Computed values

r2SCAN run on cubic B6Si finished: cohesive energy = 5.47 eV/atom
revPBE run on CaMn2O4 marokite finished: formation enthalpy = -2.0 eV/atom
PBE+D3 run on stannite Cu2ZnGeSe4 [I-42m] finished: calculated band gap = 0.0 eV; vs experiment: Cu2ZnGeSe4 (phase not stated): band gap 1.63 eV (direct)
MS2 run on Bi2Ge3O9 [P6_3/m, No. 176] finished: formation enthalpy = -1.6 eV/atom
LDA run on Cr5Ge3 [I4/mcm, No. 140] finished: net spin moment = 0.0 μB/atom
PBE+D3 run on Fe12O19Pb [P6_3/mmc, No. 194] (remark: D3 may have made this false) finished: a = 5.825 Å, c lattice constant = 22.917 Å; vs experiment: a = 5.877, c = 23.02 Å (M-type hexagonal ferrite)
HSE06 run on Pd3P2S8 [P-3m1] finished: a = 7.192 Å, c lattice constant = 7.488 Å; vs experiment: a = 6.836, c = 7.239 Å (trigonal, single crystal)
revPBE run on Dy3Ga5O12 garnet finished: volume per atom = 12 Å³/atom; vs experiment: volume 11.65 Å³/atom (300 K, diffraction)
revPBE+D3 run on GaHfPd2 [Fm-3m, No. 225] finished: a = 6.328 Å
PBE0 run on IrO2 [P42/mnm] finished: net spin moment = 0.1 μB/atom
DD-r2SCANH run on zinc-blende BeS, r²SCAN-relaxed geometry finished: calculated E_g^dir = 7.57 eV
B3LYP run on Pb5S2I6 [C2/m] (remark: it relaxed far from the starting structure) finished: a = 15.969 Å, lattice parameter b = 4.605 Å, c lattice constant = 15.521 Å, lattice parameter β = 100.01 degrees; vs experiment: a = 14.338, b = 4.437, c = 14.552 Å (single crystal, single-crystal X-ray diffraction, on the paper's own axes)